{"formula": "rhombohedral sodium ytterbium sulfide NaYbS2", "sg": "R-3m", "xc": "r2SCAN0", "lattice constant a [Å]": 3.912, "lattice constant c [Å]": 19.722, "measured": "a = 3.904 Å (tabulated as the in-plane octahedron edge)"}
{"formula": "monoclinic MnPS3", "sg": "C2/m", "xc": "vdW-DF3-opt2", "lattice constant a [Å]": 5.994, "lattice constant b [Å]": 10.396, "lattice constant c [Å]": 6.679, "cell angle β [degrees]": 107.22, "measured": "a = 6.078, b = 10.533, c = 6.789 Å (monoclinic layered, single crystal, single-crystal XRD, on the paper's own axes)"}
{"formula": "ordered scheelite-type Bi3FeMo2O12", "xc": "r2SCAN0", "lattice constant a [Å]": 16.870, "lattice constant b [Å]": 11.616, "lattice constant c [Å]": 5.249, "cell angle β [degrees]": 107.21}
{"formula": "cubic lanthanum zirconium oxide La2Zr2O7", "sg": "Fd-3m", "xc": "optB88-vdW", "lattice constant a [Å]": 10.833, "measured": "a = 10.786 Å (pyrochlore, single crystal, X-ray diffraction)"}
{"formula": "monoclinic CsH2PO4", "sg": "P21/m", "xc": "DFT (LDA)", "lattice constant a [Å]": 4.823, "lattice constant b [Å]": 6.064, "lattice constant c [Å]": 7.887, "cell angle β [degrees]": 110.99, "measured": "a = 7.912, b = 6.383, c = 4.88 Å (X-ray diffraction, on the paper's own axes)"}
{"formula": "monoclinic zirconium selenide ZrSe3", "sg": "P21/m", "xc": "SCAN", "lattice constant a [Å]": 5.451, "lattice constant b [Å]": 3.774, "lattice constant c [Å]": 9.695, "cell angle β [degrees]": 97.73, "measured": "a = 5.411, b = 3.749, c = 9.44 Å (on the paper's own axes)"}
{"formula": "L12 Pd3Sn", "sg": "Pm-3m", "xc": "DFT-r2SCAN", "lattice constant a [Å]": 4.011, "measured": "a = 3.97 Å (cubic (fcc))"}
{"formula": "zinc-blende ZnSe", "sg": "F-43m", "xc": "SCAN", "lattice constant a [Å]": 5.648, "measured": "a = 5.671 Å (300 K)"}
{"formula": "buetschliite (K2Ca(CO3)2)", "xc": "vdW-DF-cx", "lattice constant a [Å]": 5.398, "lattice constant c [Å]": 17.860, "measured": "a = 5.38, c = 18.12 Å (bütschliite)"}
{"formula": "chalcopyrite AgGaTe2", "xc": "DFT (LDA)", "lattice constant a [Å]": 6.193, "lattice constant c [Å]": 12.027, "measured": "a = 6.301, c = 11.96 Å (chalcopyrite, 298 K)"}
{"formula": "monoclinic TaPt3 intermetallic", "sg": "P21/m", "xc": "MS2", "lattice constant a [Å]": 4.860, "lattice constant b [Å]": 5.522, "lattice constant c [Å]": 9.257, "cell angle β [degrees]": 100.66}
{"formula": "orthorhombic rubidium copper zirconium sulfide RbCuZrS3", "sg": "Cmcm", "xc": "DFT-PBE", "lattice constant a [Å]": 3.784, "lattice constant b [Å]": 14.960, "lattice constant c [Å]": 9.842, "measured": "a = 3.76 Å (single crystal, 293 K, single-crystal X-ray diffraction, on the paper's own axes)"}